Within r²SCAN+U, 12R-Ba₄CeMn₃O₁₂ is found to have a modulus of rigidity of 44 GPa and a Young's modulus of 117 GPa.
Within r²SCAN, Ag2CdGeSe2S2 [C2] is found to have an electronic contribution to the dielectric constant from r2SCAN of 7.49.
A (1 0 0)-oriented surface of Zr₂CuAs (zirconium copper arsenide) [No. 11] was studied in r²SCAN, where its specific surface energy equals 1.41 J/m2.
Zn₃Ni₃₆RhO₄₀ (zinc nickel rhodium oxide) [No. 2] was studied in r²SCANh (remark: the magnetic order is undecided), where its net magnetic moment μ equals 0.09 μB/atom.
Mg2TeI2 [R-3m] was studied in HSE06+D3, where its net magnetic moment μ equals 0.00 μB/atom.
AgIn₁₅As₁₆ (silver indium arsenide) [No. 217] was studied in r²SCAN+rVV10, where its modulus of rigidity equals 21 GPa and its Young's modulus equals 57 GPa.
Within r²SCAN, a neutral N vacancy in Zr3NbN2 [Cmcm] (N-rich) is found to have an E_form of 3.83 eV.
Within r²SCAN, UZrN2 [R-3m] is found to have a K_0 of 230 GPa.
Within r²SCAN, perovskite KZnF₃ is found to have a mean atomic volume of 13.3 Å3/atom. As measured, it has a volume of 13.29 Å³/atom (diffraction).
Within GGA-PBEsol, the Sr-Ca-Bi compound Sr₃Ca₂Bi₃ [No. 193] (compare: mixture) is found to have a DFT energy gap at the PBEsol level of 0.00 eV.
Within the study of a defect (r²SCAN+rVV10, along one configuration coordinate), Ga at the Ge position (Ga(Ge)) in GeSe₂ [No. 43] is found to have a total Huang-Rhys (HR) factor of the defect centre of 26.4 and a width of the acceptor-related luminescence band at room temperature of 0.39 eV.
Within r²SCAN+U, a (0 1 0)-oriented surface of LiMnVO₄ (lithium manganese vanadium oxide) [No. 63] is found to have a specific surface energy of 0.64 J/m2.
Within r²SCAN, wurtsalt ZnZrN2 [P3m1] is found to have a calculated dE_g/d ln V of -0.25 eV and a band gap pressure coefficient of 1.3 meV per GPa.
Within r²SCAN, a (1 0 1)-oriented surface of Ta₄NiB (tantalum nickel boride) [No. 125] (nonmagnetic calculation) is found to have a specific surface energy of 3.00 J/m2.
Within r²SCAN, the Y-Ti-Co compound Y₂Ti₂Co₁₅ [No. 166] is found to have a K_0 of 155 GPa.
the Fe-Ni compound Fe₅Ni₃ [No. 65] was studied in r²SCAN, where its modulus of rigidity equals 77 GPa and its Young's modulus equals 202 GPa.
Sc2Se3 [Fddd] was studied in HSE, where its calculated minimum direct energy gap equals 1.38 eV and its calculated band-gap energy (incl. SOC) equals 1.22 eV. Experiment gives it a band gap of 2.13 eV.
A (1 3 -3)-oriented surface of K₂ThO₃ (potassium thorium oxide) [No. 15] was studied in r²SCAN+rVV10, where its E_vac − E_VBM equals 3.55 eV.
Within r²SCAN+U, NaV₂O₄ (sodium vanadium oxide) [No. 59] (remark: the magnetic order is undecided) is found to have a net magnetic moment μ of 0.43 μB/atom.
Within r²SCAN, Nb5Ga2Sb [I4/mcm] is found to have a modulus of rigidity of 104 GPa and a Young's modulus of 260 GPa.
the Ca-Y-Ni compound CaYNi [No. 63] was studied in r²SCAN, where its net magnetic moment μ equals 0.00 μB/atom.
ThSiO4 [P21/c] was studied in r²SCAN, where its net magnetic moment μ equals 0.00 μB/atom.
Sr3(BO3)2 [R-3c] was studied in an estimate of Ce³⁺'s light (r²SCAN+U ΔSCF and a learned potential's force constants, scaled to measurement), where its predicted energy of the 5d–4f luminescence of Ce³⁺ equals 3.09 eV.
A (10-14)-oriented surface of MgScAlO₄ (magnesium scandium aluminum oxide) [No. 160] was studied in r²SCAN (remark: may be polar), where its specific surface energy equals 1.66 J/m2.
Na3AgSe2 [Ibam] (elements: metals) was studied in r²SCAN, where its lowest formation energy of an A_B + B_A antisite defect pair equals -0.10 eV.
Within r²SCAN, the Hf-Zr compound HfZr [No. 187] is found to have an E_form of 0.01 eV/atom.
Within r²SCAN+rVV10, Ca8Bi5Te [I-4] is found to have a ρ_calc of 5.66 g cm⁻³, a formation energy with respect to competing phases of 0 meV/atom, a cohesive energy E_c of 3.53 eV/atom and a DOS(E_F) of 0.44 per eV per atom.
tetragonal BaSnF₄(0 0 1) was studied in r²SCAN+rVV10, where its electron affinity (semilocal DFT) equals 2.03 eV and its ionization energy (IE) calculated with a semilocal XC functional equals 5.83 eV.
BiCu₈Mg₄Ge₄Te₁₅ [No. 8] was studied in HSEsol, where its ρ_calc equals 5.64 g cm⁻³ and its formation energy with respect to competing phases equals 58 meV/atom.
Within r²SCAN, a (0001)-oriented surface of LiTaO₂ (lithium tantalum oxide) [No. 194] (remark: may be polar) is found to have a specific surface energy of 2.17 J/m2.
CaCu₂O₄ (calcium copper oxide) [No. 88] was studied in r²SCAN (remark: no self-trapped carrier was found), where its energy gain on self-trapping of an excess electron equals 0.00 eV and its self-trapping energy E_ST of an electron polaron on a metal or metalloid atom equals 0.00 eV.
Within r²SCAN+rVV10, the (112) surface of Rb2Zn3S4 [Ibam] is found to have a specific surface energy of 0.48 J/m2.